First-principles data

Within r2SCAN, LaLu8O32Y7 [Cm] is found to have a modulus of rigidity of 65 GPa and a Young's modulus of elasticity of 172 GPa.
Within r2SCAN, I4K2Zn [P2_1/m] is found to have a formation energy of -1.29 eV/atom.
In the lab, Th2Fe7 (P63/mmc) shows a volume of 16.08 Å³/atom (diffraction). rhombohedral Th2Fe7 [R-3m] was studied in r2SCAN, where its cell volume per atom equals 16.0 Å3/atom.
BNV2 [Cmcm] was studied in r2SCAN, where its cell volume per atom equals 8.8 Å3/atom.
Within HSE06+D3, Bi4GeS7 [P-3m1] is found to have a magnetization M of 0.00 μB per atom.
Within RPBE, NiP(100) [Pbca] (slab: large) is found to have an adsorption energy of atomic carbon at the GGA-RPBE level of 2.85 eV.
Mg3NpN4 [P2/c] was studied in r2SCAN, where its formation energy equals -1.19 eV/atom.
BLiSi [F-43m] (temperature: 300, carriers: electrons, doping: 19) was studied in r2SCAN, where its AMSET input longitudinal modulus equals 312 GPa.
AgNbPd6 [Cmmm] was studied in r2SCAN, where its crystal density equals 11.33 g/cm^3, its energy relative to the most stable decomposition products equals 70 meV per atom, its cohesive energy per atom equals 4.47 eV/atom and its DOS(E_F) equals 0.55 per eV per atom.
Within PBEsol, Ba5Nb5O17 [Immm] is found to have a cell volume per atom of 14.3 Å3/atom.
Within r²SCAN+U, Cr7IrNd8O24 [P-1] is found to have a cell volume per atom of 11.7 Å3/atom.
Within r²SCAN+rVV10, Ge2Hf2Nb(221) [P4/mbm] is found to have a WF of 4.16 eV.
Within r²SCAN+rVV10, Rb2SeTe2Ti [C2/c] is found to have a magnetization M of 0.00 μB per atom.
Within r²SCAN+DMFT at 600 K, BiCrMgO5 [P2_1/c] (double counting: following, kelvin: 600) is found to have a magnetic-ion PDOS normalized to the total DOS at the poorer DMFT gap edge (0 when the gap is absent or determined by a wide band) of 0.00 %.
Within HSE06, Al2GeN4Zn [I-42m] is found to have a computed minimum direct band gap of 4.25 eV, a crystal density of 4.75 g/cm^3 and an energy relative to the most stable decomposition products of 13 meV per atom.
Within r2SCAN, CaLaPt [Pnma] is found to have a modulus of rigidity of 17 GPa and a Young's modulus of elasticity of 47 GPa.